At the DFT-HSE06 level, GdInO3 in Pnma shows a calculated least direct gap of 4.24 eV and a calculated band gap with spin-orbit coupling of 4.23 eV.

At the DFT-r2SCAN level, cristobalite-type BPO4 shows a calculated least direct gap of 8.48 eV.

Experiment gives CaThNb2O8 (monoclinic, C2/c) a density of 6.18 g/cm³ (powder). According to DFT-HSE06, CaThNb2O8 in C2 has a calculated least direct gap of 5.57 eV, a calculated band gap with spin-orbit coupling of 5.29 eV, a density of 6.24 g/cm³ and an energy above competing phases of 4 meV/atom.

According to DFT-HSE06, HgIn2Se3 in R3m has a calculated least direct gap of 0.07 eV.

At the r²SCAN+U level, Ni2Ge3O8 in C2/m shows a calculated least direct gap of 3.07 eV and a calculated band gap with spin-orbit coupling of 3.07 eV.

When Y1.5In0.5O3 (alloy, Ia-3) is measured, the band gap is 4.7 eV (film, UV-vis transmission). According to DFT-HSE06, Y3InO6 in R-3 has a calculated least direct gap of 5.37 eV.

At the r²SCAN+rVV10 level, RbLaNb2O7 in Imma shows a calculated least direct gap of 2.47 eV.

In experiments on BaBi2Nb2O9 (I4/mmm), the band gap is 3.2 eV (powder, UV-visible absorption). At the DFT-HSE06 level, Aurivillius-phase BaBi2Nb2O9 shows a calculated least direct gap of 3.24 eV and a calculated band gap with spin-orbit coupling of 2.84 eV.

At the DFT-HSE06 level, calcio-olivine (Ca2SiO4) shows a calculated least direct gap of 6.06 eV.

According to DFT-HSE06, Ca3CoNb2O9 in P21/c has a calculated least direct gap of 3.65 eV.

According to DFT-HSE06, CaTi2SnO6 in Pmn21 has a calculated least direct gap of 2.17 eV, a calculated band gap with spin-orbit coupling of 2.17 eV, a density of 4.89 g/cm³ and an energy above competing phases of 111 meV/atom.

At the DFT-HSE06 level, In3TaO7 in P-1 shows a calculated least direct gap of 3.23 eV, a density of 7.80 g/cm³ and an energy above competing phases of 106 meV/atom.

At the DFT-HSE06 level, Rb2GeS3 in C2/m shows a calculated least direct gap of 3.48 eV.

According to DFT-HSE06, Bi3SbS6 in P21/m has a calculated least direct gap of 1.63 eV.

According to DFT-HSE06, La3AlO6 in Cmc21 has a calculated least direct gap of 5.89 eV, a density of 5.79 g/cm³ and an energy above competing phases of 20 meV/atom.

At the DFT-HSE06 level, CaZr(BO3)2 in R-3 shows a calculated least direct gap of 6.27 eV and a calculated band gap with spin-orbit coupling of 6.27 eV.

When BiTaO4 (P-1) is measured, the band gap is 2.77 eV (powder, UV-visible diffuse reflectance). When BiTaO4 (phase not stated) is measured, the band gap is 2.7 eV and the density is 9.149 g/cm³ (from XRD lattice parameters). According to r²SCANh, alpha-BiTaO4 has a calculated least direct gap of 4.40 eV, a calculated band gap with spin-orbit coupling of 4.10 eV, a density of 9.12 g/cm³ and an energy above competing phases of -37 meV/atom.

According to DFT-HSE06, Ba2BiSbO6 in R-3 has a calculated least direct gap of 3.98 eV.

Measurements on ZnGa2S4 (I-4) find a density of 3.8 g/cm³ (defect chalcopyrite, structure assignment uncertain). According to DFT-HSE06, defect chalcopyrite ZnGa2S4 has a calculated least direct gap of 3.49 eV, a calculated band gap with spin-orbit coupling of 3.47 eV, a density of 3.71 g/cm³ and an energy above competing phases of -29 meV/atom.

As measured, CdSnP2 (I-42d) has a band gap of 1.16 eV (chalcopyrite). According to DFT-HSE06, CdSnP2 chalcopyrite has a calculated least direct gap of 1.20 eV.

In the lab, PbBi2Te4 (R-3m) shows a density of 7.92 g/cm³ (trigonal). At the HSE06+D3 level, PbBi2Te4 in R-3m shows a calculated least direct gap of 0.77 eV, a density of 8.29 g/cm³ and an energy above competing phases of 2 meV/atom.

At the r²SCANh level, hexagonal YGaO3 in P63cm shows a calculated least direct gap of 4.58 eV, a calculated band gap with spin-orbit coupling of 4.58 eV, a density of 5.62 g/cm³ and an energy above competing phases of 41 meV/atom.

According to DFT-HSE06, Mg2CdTe3 in Imm2 has a calculated least direct gap of 2.69 eV.

According to DFT-HSE06, Mg2HgTe3 in Imm2 has a calculated least direct gap of 2.04 eV.

According to r²SCANh, Al2BP3O12 in P63/m has a calculated least direct gap of 7.94 eV, a density of 3.02 g/cm³ and an energy above competing phases of 13 meV/atom.

At the DFT-HSE06 level, LiSmSe2 in R-3m (remark: 4f levels left out) shows a calculated least direct gap of 3.30 eV.

According to DFT-HSE06, Te2Se in P63mc has a calculated least direct gap of 0.96 eV and a calculated band gap with spin-orbit coupling of 0.51 eV.

According to r²SCAN+U, LuCuO2 in R-3m has a calculated least direct gap of 3.50 eV.

According to DFT-HSE06, CuPtF6 in P-1 has a calculated least direct gap of 3.53 eV and a calculated band gap with spin-orbit coupling of 3.51 eV.

At the DFT-HSE06 level, LuAl3C3 in P63/mmc shows a calculated least direct gap of 2.01 eV.

At the DFT-HSE06 level, La2ZrO5 in Pnma shows a calculated least direct gap of 5.61 eV and a calculated band gap with spin-orbit coupling of 5.54 eV.

According to DFT-HSE06, InAlSeS2 in Cmc21 has a calculated least direct gap of 2.93 eV, a calculated band gap with spin-orbit coupling of 2.78 eV, a density of 3.70 g/cm³ and an energy above competing phases of 38 meV/atom.